| Crystal | Space group | Functional | Result | measured |
|---|---|---|---|---|
| Zr<sub>2</sub>Fe<sub>3</sub>Ni | R-3m | DFT-r2SCAN | energy of formation -0.21 eV/atom | - |
| CsMoO3(IO3) | Pna21 | DFT-r2SCAN | density 4.85 g/cm³; energy above competing phases -15 meV/atom; cohesive energy 4.24 eV/atom | - |
| Pt<sub>2</sub>CuAg | R-3m | DFT-PBEsol | volume 14.5 Å³/atom | - |
| B27 YCu | - | DFT-r2SCAN | energy of formation -0.24 eV/atom | YCu (Pm-3m): formation enthalpy = -39 kJ/mol |
| WIrPt | Pnma | DFT-r2SCAN | net moment 0.00 μB/atom | - |
| tetragonal MoSi<sub>2</sub> | - | DFT-r2SCAN | density 6.30 g/cm³; cohesive energy 5.46 eV/atom; states at Fermi level 0.07 per eV per atom | density = 6.2 g/cm³ (ceramic, true density) |
| Ba<sub>2</sub>SrBiN | Amm2 | DFT-HSE06 | calculated band gap 0.27 eV | - |
| SrMg2As2 | P-3m1 | DFT-r2SCAN | net moment 0.00 μB/atom | - |